MACE-MPA-0 (machine-learned potential) run on Sn3SSe2 in P-3m1, on the lattice of Pb3SSe2 finished: elastic constant C44 = 25.11 GPa, Poisson's ratio (Hill average) = 0.256, longitudinal speed of sound in a polycrystal = 3.376 km/s, transverse speed of sound in a polycrystal = 1.933 km/s, elastic Debye temperature = 207.6 K
r²SCAN run on HfGeSiN₄ in Cm finished: calculated smallest direct gap = 1.965 eV
MACE-MPA-0 (machine-learned potential) run on Ca₆AuSiN₂ in Fm3̄m, at the lattice parameters of Ca₆SiGeN₂ finished: longitudinal speed of sound in a polycrystal = 4.898 km/s, transverse speed of sound in a polycrystal = 2.944 km/s, elastic Debye temperature = 336.1 K
PBE run on Cd2SeTe in P-4m2 (remark: doubtful: it includes the strain energy of another functional's geometry) finished: energy of formation = -0.5 eV/atom
r²SCAN run on Sr₂CoTeO₆ in I4/m finished: largest spin moment on one atom = 2.514 μB; vs experiment: Sr2CoTeO6 (P21/c): ordered moment = 2.25 μB (for Co, 4 K, neutron powder diffraction)
rev-vdW-DF2 run on InGaCl₂Br₂ in C2/m finished: mean distance from the In site to its 10 nearest neighbours = 3.465 Å
PET-OMat-S (machine-learned potential) run on Co₂Pt₃PdSi₃ in Amm2 finished: volume = 14 Å³/atom
SevenNet-l3i5 (machine-learned potential) run on BaCO3 in R32 finished: energy relative to the Pnma structure = 50.80 meV/atom
GFN1-xTB (tight binding) run on Nb₂MoReS₈ in Pmm2, ε = +1.6% along [100], all other strain components zero finished: density of states within about 0.4 eV of the Fermi level = 0.369 states/eV per atom, energy relative to the unstrained cell = 1.797 meV/atom, uniaxial stress, positive in tension = 2.041 GPa
PET-MAD-S 1.6 (machine-learned potential) run on SnSi₃C₂Ge₂ in P3m1 finished: volume = 17 Å³/atom
PBE+D3(BJ) run on alpha-MgCl₂, (0001) plane strained biaxially by +3% finished: energy relative to the unstrained cell = 9.869 meV/atom, mean in-plane stress, positive in tension = 2.310 GPa
revPBE+D3(BJ)-ATM run on rock-salt LaSb, (001) plane strained biaxially by +1.5% finished: energy relative to the unstrained cell = 7.069 meV/atom, mean in-plane stress, positive in tension = 2.155 GPa